Computed values

According to DFT (PBE), Au₂SiPSb (#38) has a computed bandgap energy of 0.00 eV.
According to HSE06@PBE, CsBSe₃ (#14) has a computed bandgap energy of 2.59 eV.
At the AM05 level, the (11-20) surface of Ga2PBi (R3m) (8.4 Å film) shows a computed bandgap energy of 0.73 eV.
At the LDA (VWN) level, a (010) slab of NiTi (~10 Å thick, outermost Ni replaced by Pd) shows a computed bandgap energy of 0.00 eV.
At the HSE06@PBE level, the (112̄0) surface of LiInAsCl (#160) (slab thickness = 6.3 Å) shows a computed bandgap energy of 1.78 eV.
In experiments on CrTe (P63/mmc), the band gap is 0 eV (B8_1 (NiAs type), metallic, no gap). According to DFT-LDA, NiAs-type chromium monotelluride has a computed bandgap energy of 0.00 eV.
According to HSE06@PBE, a 2D sheet of In₅GaSe₆ (#8) (1-layer slab) has a computed bandgap energy of 2.25 eV.
In experiments on CdGeP2 (I-42d), the band gap is 1.8 eV. According to HSE06@PBE, chalcopyrite CdGeP2 (I-42d) has a computed bandgap energy of 1.56 eV.
According to PW91, NaLiSr6Ir2O12 (R32) has a computed bandgap energy of 0.00 eV.
At the DFT (PBEsol) level, the (0001) surface of MgNi₄S₆ (#148) (slab thickness = 16.0 Å) shows a computed bandgap energy of 0.00 eV.
Experimentally, TiAl (P4/mmm) has a band gap of 0 eV (metallic, no gap). At the r2SCAN meta-GGA level, titanium aluminide (#129) shows a computed bandgap energy of 0.00 eV.
According to HSE06@PBE, a sheet of Ga2SeS (C2/m) (2 layers) has a computed bandgap energy of 2.60 eV.